Computed values

According to HSE06, KZrS2F (space group No. 11) has a theoretical minimum direct energy gap of 2.58 eV. At the HSE06 level, dicalcium iron hexahydride (Ca2FeH6) (space group No. 225) shows a theoretical minimum direct energy gap of 3.93 eV. According to HSE06, Mg2TaN3 (space group No. 36) has a theoretical minimum direct energy gap of 4.33 eV and a theoretical E_gap with SO coupling of 4.14 eV. According to HSE06, K2ZrGe2O7 (space group C2/c) has a theoretical minimum direct energy gap of 5.93 eV. At the r²SCAN level, corundum-type Mg4Nb2O9 shows a theoretical minimum direct energy gap of 4.16 eV. According to HSE06, Sr2Si5N8 (space group No. 31) has a theoretical minimum direct energy gap of 4.50 eV. In the lab, Sr2Si5N8 (Pmn21) shows an optical gap of 4.4 eV (approximate, reflection spectrum). According to HSE06, LiInSe2 (space group R-3m) has a theoretical minimum direct energy gap of 1.89 eV, a density of 5.39 g cm⁻³ and an energy relative to competing phases of 91 meV/atom. Measurements on LiInSe2 (Pna21) find a band gap of 2.86 eV. Measurements on LiInSe2 (orthorhombic, Pna21) find a density of 4.47 g/cm³. At the r²SCAN level, Sr3Ga2O6 (space group No. 205) (without spin polarization) shows a theoretical minimum direct energy gap of 3.98 eV. According to HSE06, aluminium antimonate (AlSbO4) (space group No. 82) has a theoretical minimum direct energy gap of 5.18 eV. According to HSE06, β-gallium oxide hydroxide (space group No. 31) has a theoretical minimum direct energy gap of 5.21 eV. Experiment gives GaO(OH) (α, Pnma) an optical gap of 5.27 eV (direct allowed transition, sol-gel dip-coated film on quartz, UV-VIS absorption). At the HSE06 level, Ba8As5H (space group No. 5) shows a theoretical minimum direct energy gap of 1.89 eV. According to HSE06, bismuth tetroxide (BiO2) (space group No. 15) has a theoretical minimum direct energy gap of 2.40 eV. Measurements on it find an optical gap of 2.0 eV (at an unstated temperature). According to r²SCAN, ScGa(BO3)2 (space group R-3) has a theoretical minimum direct energy gap of 5.14 eV. At the HSE06 level, Pt4SeS3 (space group P-4m2) shows a theoretical minimum direct energy gap of 1.56 eV and a theoretical E_gap with SO coupling of 1.47 eV. At the HSE06 level, NiAs-type BaO (space group P63/mmc) shows a theoretical minimum direct energy gap of 3.84 eV. Measurements on BaO (NaCl type, Fm-3m) find a smallest direct gap of 3.98 eV (single crystal, 2 K, direct gap at X point). According to HSE06, half-Heusler ScPtSb has a theoretical minimum direct energy gap of 1.30 eV.